DFT-r2SCAN run on layered LiMoO2 (R-3m) finished: formation energy = -2.01 eV/atom
r2SCAN+rVV10 run on CsBF4 (Pnma, no. 62) finished: formation energy = -3.29 eV/atom [lab value: formation enthalpy -1887.8 kJ/mol (298 K)]
DFT-r2SCAN run on LiNbO2 (P63/mmc, no. 194) finished: formation energy = -2.62 eV/atom
DFT-r2SCAN run on Ta4Ga2N (Pbam) finished: formation energy = -0.54 eV/atom
HSE06+D3 run on Li2InAlTe4 (I-4, no. 82) finished: formation energy = -0.75 eV/atom
DFT-r2SCAN run on Mg2SeS (I-42d, no. 122) finished: formation energy = -1.55 eV/atom
DFT-r2SCAN run on Hf2Zn3Al3 (P4mm, no. 99) finished: formation energy = -0.39 eV/atom [lab value: Hf2Zn3Al3 (alloy, Pm-3m): formation enthalpy -360.8 kJ/mol (300 K, direct drop calorimetry)]
DFT-PBEsol run on Y3Pt (Pnma, no. 62) finished: formation energy = -0.69 eV/atom
DFT-HSE06 run on K2TeO3 (P-3, no. 147) finished: formation energy = -1.49 eV/atom
DFT-r2SCAN run on Fe3GeTe2 (P63/mmc, no. 194) finished: formation energy = -0.07 eV/atom
r2SCAN+rVV10 run on Ag16Zn8FeSn7Te8S24 (Cm, no. 8) finished: formation energy = -0.38 eV/atom
DFT-r2SCAN run on In2Te2S (Imm2) finished: formation energy = -0.52 eV/atom
r2SCAN+rVV10 run on Sr4ZrN4 (P-1) finished: formation energy = -1.18 eV/atom
r2SCAN+rVV10 run on AgGe3Te4 (Pm) finished: formation energy = -0.04 eV/atom
r2SCAN+rVV10 run on CuMg2AlSe4 (I-42m, no. 121) finished: formation energy = -1.08 eV/atom
optB86b-vdW run on ScAsTe (Pnma, no. 62) finished: formation energy = -1.04 eV/atom